Simulation summary

1. Sr2SeH2 (I4/mmm), +4.5% shear strain between [110] and [001]: r2SCAN strain energy 2.254 meV per atom, shear stress σs 0.807 GPa
2. tetragonal Zn2SnSiAs4 (I-42m), at 1.5 GPa: TASK theoretical band gap 0.82 eV
3. trigonal VNb3CN3 (P3m1): PBEsol enthalpy of formation -1.04 eV/atom
4. tetragonal Ga2NAs (P-4m2), [110]–[001] shear strain: +4.5%: PET-OMat-S (machine-learned potential) lowest zone-center optical phonon frequency (negative if imaginary) 66.02 cm⁻¹
5. orthorhombic ordered Sn0.5Ge0.25Si0.25 (Pmm2), ε_biax = +1.5% in the (001) plane: r2SCAN largest Sn–ligand distance in the first coordination shell 2.785 Å, relative change in the (001) interplanar spacing -1.232 %
6. Lu3NbO7 (Cmcm): r2SCAN lowest zone-center optical phonon frequency (negative if imaginary) -91.44 cm⁻¹, direction-averaged optical dielectric constant 4.674, orientationally averaged refractive index in the long-wavelength limit 2.162
7. orthorhombic Ba2Au2Sn (Immm), ε_biax = -1.5% in the (100) plane: MACE-MPA-0 (machine-learned potential) strain energy 2.449 meV per atom, mean in-plane stress σ∥ (positive = tensile) -0.848 GPa
8. Ag2CdSiSe3Te (Cm), -3% biaxial strain in the (100) plane: HSE06 lowest zone-center optical phonon frequency (negative if imaginary) 28.27 cm⁻¹
9. CdI2-type silicon(IV) sulfide: rVV10 atomic volume 18.7 Å³ per atom [lab value: SiS2 (I-42d): volume = 21.34 Å³/atom (diffraction)]
10. rhombohedral Sr2AgP (R-3m): PBEsol+D3(BJ) enthalpy of formation -0.58 eV/atom
11. wurtzite aluminium nitride (P63mc), uniaxial [0001] strain of +1%, laterally clamped: PET-OMat-S (machine-learned potential) lowest zone-center optical phonon frequency (negative if imaginary) 233.8 cm⁻¹
12. tetragonal CrO (chromium monoxide) (P42/mmc): rev-vdW-DF2 (remark: not the ground state) net magnetization 1.59 μ_B/atom